Task: estimate the MS1 result for BeCuP [P6₃mc].
Answer: volume 13.6 Å³/atom

Q: What does r2SCAN give for Rb₂PbF₂Cl₂ [I4/mmm]?
A: The volume is 27.7 Å³/atom.

Q: What does r2SCAN give for ScAlN₂ [P4̄m2] (ε_biax = -1% in the (001) plane)?
A: The volume is 12.3 Å³/atom.

Task: estimate the LDA result for NbZr₅N₆ [P4/mmm].
Answer: volume 11.4 Å³/atom

Q: What does HISS+SOC give for Ca₂GaSi₃ [Pmm2]?
A: The volume is 20.8 Å³/atom.

Task: estimate the BEEF-vdW result for MgGa₂SeSTe₂ [P1].
Answer: volume 29.3 Å³/atom

Task: estimate the MS1 result for ScInN2 [Cm].
Answer: volume 15.2 Å³/atom

Q: What does PET-OMat-S (machine-learned potential) give for VNi₂Ga [P4/mmm]?
A: The volume is 12.1 Å³/atom.
Experimentally, VNi2Ga (Fm-3m) has a volume of 12.23 Å³/atom (diffraction).

Task: estimate the r2SCAN result for ScPdZnSn [F4̄3m].
Answer: volume 17.8 Å³/atom

Q: What does PBEsol give for Ca₃PbF₈ [Pm3̄m]?
A: The volume is 14.2 Å³/atom.

Q: What does PBEsol give for Y2Se3 [P-3m1]?
A: The volume is 25.8 Å³/atom.

Task: estimate the PBEsol result for TaRu₂Al₃ [P4mm].
Answer: volume 14.3 Å³/atom

Q: What does PET-OMat-S (machine-learned potential) give for Li4CuNCl2 [Immm]?
A: The volume is 15.9 Å³/atom.

Task: estimate the MACE-MPA-0 (machine-learned potential) result for ZrCu₆Al [P4/mmm].
Answer: volume 13.8 Å³/atom

Q: What does LDA give for MgTaRh₂ [Fm3̄m]?
A: The volume is 14.7 Å³/atom.

Task: estimate the r²SCAN0 result for SnGe₃Si₆ [R3m] (ε_biax = +2.4% in the (0001) plane).
Answer: volume 22.8 Å³/atom

Q: What does MACE-MPA-0 (machine-learned potential) give for SrPdH₆ [R3̄m] (uniaxial strain ε = -2.25% along [0001])?
A: The volume is 10.3 Å³/atom.

Task: estimate the rigid-ion Morse (force field) result for rock-salt BaO [Fm-3m] (at 0.5 GPa).
Answer: volume 20.6 Å³/atom

Q: What does SevenNet-0 (machine-learned potential) give for Ca₂SnSe₂S₂ [Pbam]?
A: The volume is 25.2 Å³/atom.

Task: estimate the LDA result for Mg₂SnGeN₄ [Pmn2₁] (uniaxial strain ε = -1.5% along [100]).
Answer: volume 12.3 Å³/atom

Q: What does SevenNet-l3i5 (machine-learned potential) give for Sr2AgAuCo2Si4 [C222]?
A: The volume is 18.3 Å³/atom.

Task: estimate the HSE06 result for TiIr2Ga [Fm-3m].
Answer: volume 14.3 Å³/atom

Q: What does PBEsol give for Sn₃Pb₂Si₃ [Amm2]?
A: The volume is 30.1 Å³/atom.

Task: estimate the HISS result for LaCoIrGe₂ [I4̄m2].
Answer: volume 17.6 Å³/atom

Task: estimate the PET-MAD-S 1.6 (machine-learned potential) result for LaTiAu₂Ga [I4̄m2].
Answer: volume 21.2 Å³/atom

Task: estimate the r2SCAN result for ZnGaAlSO₃ [P1].
Answer: volume 14.2 Å³/atom

Task: estimate the PBEsol result for ZrTiGe [P4/nmm].
Answer: volume 17.6 Å³/atom

Task: estimate the mBEEF result for ScCu₅ [P6/mmm].
Answer: volume 13.6 Å³/atom

Task: estimate the MACE-MPA-0 (machine-learned potential) result for HfMo2O [Cmmm] (remark: doubtful: it relaxed to a cell whose proportions differ from the given one's by over 8%).
Answer: volume 15.5 Å³/atom

Task: estimate the LDA result for SnSi₃ [R3m].
Answer: volume 23.1 Å³/atom

Task: estimate the optPBE-vdW result for YCu₆Sb [P4/mmm].
Answer: volume 16.1 Å³/atom

Task: estimate the r²SCAN+rVV10 result for Ni₂AgCuIn₂ [P3m1] (ε_biax = -1% in the (112̄0) plane).
Answer: volume 14.7 Å³/atom